Calculated properties

Crystal  Symmetry  System  Theory  Remark  Result  experiment
AlAs$_{3}$Ga$_{4}$P$_{2}$  #160  under biaxial strain of -2.25% in the (0001) plane  PBE+D4  -  volume 21.0 Å³/atom  -
ordered Sc$_{0.5}$In$_{0.5}$N  #166  2 GPa  SevenNet-l3i5 (machine-learned potential)  -  volume 12.2 Å³/atom  -
ordered W$_{0.25}$Mo$_{0.75}$S$_{2}$  #187  under biaxial strain of +1% in the (0001) plane  PBE+D3(BJ)  -  hole effective mass (harmonic mean over directions) 0.674 m₀; elastic strain energy 2.850 meV per atom; average in-plane normal stress (+ tensile, − compressive) 2.786 GPa  -
AlIn$_{6}$Sb$_{7}$  #146  under biaxial strain of -2.4% in the (0001) plane  GGA-PBE  -  elastic strain energy 10.97 meV per atom; average in-plane normal stress (+ tensile, − compressive) -2.148 GPa  -
ordered W$_{0.5}$Mo$_{0.5}$Se$_{2}$  #187  under biaxial strain of +1% in the (0001) plane  GLLB-SC  -  calculated bandgap energy 1.21 eV  W0.5Mo0.5Se2 (monolayer, P63/mmc): optical gap 1.57 eV (monolayer, 300 K, photoluminescence)
Ag$_{2}$GaInO$_{4}$  #12  -  GGA-PBEsol  -  calculated direct band gap 0.806 eV  -
CoMnNi  #156  under biaxial strain of +1.5% in the (0001) plane  WC  -  calculated bandgap energy 0.00 eV  -
Ge$_{2}$Te$_{5}$Y$_{2}$  #164  -  DFT-LDA  doubtful: it includes the strain energy of another functional's geometry  formation energy -0.73 eV atom⁻¹  -